First-principles data

crystal, symmetry, case, method, remark, result, measured
Heusler LiPd2Ge, Fm-3m, -, r2SCANh, -, Debye temperature θD 306 K, "Debye temperature = 244 K (from the heat capacity's T³ term, on a polycrystal)"
wurtzite CuH, -, -, r2SCAN+rVV10, -, a-axis length 2.819 angstrom; c 4.521 angstrom, "a = 2.899, c = 4.623 Å (wurtzite)"
AlTi₄N₃ MAX phase, -, -, revPBE+D3, -, C33 408 GPa; C44 187 GPa; C66 167 GPa, -
SmBiW₂O₉, Pnma, -, LAK, -, E_f -2.58 eV/atom, -
M-type hexaferrite BaFe₁₂O₁₉, -, -, LDA, in its own antiferromagnetic order, magnetization M 0.00 μB/atom, "saturation moment per atom = 0.625 μB (M-type hexaferrite, low temperature)"
C-type Lu₂O₃, -, -, SCAN, -, volume 13.8 A^3/atom, volume = 14.04 Å³/atom (diffraction)
Ba₂SmInSe₅, Cmc2₁, -, vdW-DF3-opt2, -, volume 29.8 A^3/atom, "volume = 29.67 Å³/atom (153 K, diffraction)"
wurtzite ZnO, P63mc, on the r2SCAN structure, HLE17, -, calculated band gap 2.32 eV, "band gap = 3.35 eV (wurtzite, 300 K, direct)"
dolomite CaMg(CO₃)₂, R3̄, -, "optB86b-vdW, Reuss's bound, as under hydrostatic pressure", -, bulk modulus 91 GPa, "bulk modulus = 94.8 GPa (trigonal, 298 K, adiabatic, Hill average from measured single-crystal stiffnesses, ultrasonic pulse)"
Tl₄Ta₂S₁₁, P1̄, -, r2SCAN+rVV10, -, cohesive energy per atom 4.19 eV/atom, -
Bi₂CdS₄, C2/m, structure relaxed with r2SCAN+rVV10, G0W0 from r2SCAN, -, calculated minimum direct band gap 2.18 eV, -
CuHg(SeO₃)₂, P2₁/c, -, revTPSS, -, volume 15.1 A^3/atom, "volume = 14.51 Å³/atom (293 K, diffraction)"
Bi₇O₅F₁₁, C2, -, r2SCAN+D3, -, E_f -2.23 eV/atom, -
rock-salt AgCl, Fm-3m, -, PBEsol, "of the electrons alone, at long wavelengths", index of refraction 2.35; birefringence 0.000, "refractive index = 2.096 (chlorargyrite, at 486 nm)"
AlB2-type MnB₂, P6/mmm, -, BEEF-vdW, -, E_f -0.33 eV/atom, formation enthalpy = -94.2 kJ/mol (298 K)
KOs2O6, Fd-3m, -, r2SCAN+rVV10, -, longitudinal velocity of sound 5.91 km/s; vT 3.46 km/s; Debye temperature θD 471 K, Debye temperature = 280 K (β-pyrochlore)